1. Ta3Co3Cu4 [P3m1]: PBEsol+DMFT largest long-lived d-shell local moment in the paramagnetic state 1.304 μ_B, largest instantaneous d-shell magnetic moment 1.748 μ_B, mass enhancement factor 2.405
2. AlBN2 [#156], under biaxial strain of +0.75% in the (0001) plane: PBEsol wavenumber of the lowest-lying optical phonon at the Brillouin zone centre (negative if imaginary) 301.9 1/cm, orientationally averaged electronic relative permittivity ε_r,∞ 4.939, long-wavelength index of refraction (isotropic average) 2.222, birefringence Δn (n_e − n_o) -0.013
3. PbSnSe2 [#2]: rev-vdW-DF2 calculated direct band gap 0.520 eV
4. Mn2FeCoC4 [#82], -3.6% uniaxial deformation along [001]: PBEsol magnetic moment per atom 0.13 Bohr magnetons per atom
5. Ag2HgSiSe2Te2 [#6], -2.4% uniaxial deformation along [001]: MACE-MPA-0 (machine-learned potential) V/N 29.5 A^3/atom
6. VMnGaC [#187]: rev-vdW-DF2 magnetic moment per atom 0.29 Bohr magnetons per atom
7. Al5N2PAs2 [#44]: PET-MAD-S 1.6 (machine-learned potential) ΔH_f -0.74 eV atom⁻¹
8. Ru2CoNi2Al3 [R3m], +3% uniaxial strain along [1-100]: HSE06 calculated bandgap energy 0.00 eV
9. Au2GaPb2 [#36]: HSE06 ΔH_f -0.06 eV atom⁻¹
10. Bi2InS4I [C2/m], +3% biaxial strain in the (001) plane: r2SCAN V/N 28.9 A^3/atom
11. NaHSe [P21/m], +0.75% shear strain between [001] and [010]: optB86b-vdW calculated direct band gap 2.482 eV
12. Zn3Sn3Se5Te [#12]: PET-MAD-S 1.6 (machine-learned potential) V/N 24.0 A^3/atom
13. B2 MnPd [Pm-3m], -2.4% biaxial strain in the (001) plane: HSE06 (remark: not the ground state) magnetic moment per atom 2.39 Bohr magnetons per atom
14. chalcopyrite CdSiAs2 [#122], +2% strain along [001], no Poisson relaxation: HSE06 calculated bandgap energy 1.36 eV [lab value: unstrained CdSiAs2 (I-42d): band gap = 1.6 eV]
15. KIrSe2 [#164]: r2SCAN ΔH_f -0.77 eV atom⁻¹
16. Co3RuAg6Cu6 [#6], +1% uniaxial deformation along [100]: HISS magnetic moment per atom 0.49 Bohr magnetons per atom
17. SiClF3 [#36], at 3 GPa: M06 calculated bandgap energy 8.87 eV
18. LuScNb2Si2 [#46]: r2SCAN+SOC density of electronic states g(E) within roughly 0.4 eV on either side of the Fermi level 0.685 states/eV per atom
19. Sn3SeTe2 [#164], ordered, space group P-3m1, 33% unlike pairs: HSE06 calculated bandgap energy 0.00 eV
20. RaO [#186]: PBEsol Hill shear modulus 6.45 GPa, isotropic Young's modulus in the Voigt–Reuss–Hill (VRH) scheme 18.31 GPa, energy relative to the rock-salt phase 35.25 meV/atom, Poisson's ratio ν_H in the Hill approximation 0.419, longitudinal wave velocity of the polycrystalline aggregate 2.518 km/s
21. ZrHfS3Se [#8]: r2SCAN+D3(BJ) average of the 6 shortest interatomic distances from the Hf site 2.569 Å
22. HfSi2O6 [#21]: r2SCAN V/N 16.8 A^3/atom
23. CrH3 [#221]: r2SCAN Debye temperature from elastic wave velocities 1010 K
24. UPtGa5 [#123]: r2SCAN (remark: not the ground state; doubtful) highest spin magnetic moment among all atomic sites 1.226 μ_B [lab value: ordered moment = 0.25 μB (tetragonal, for U)]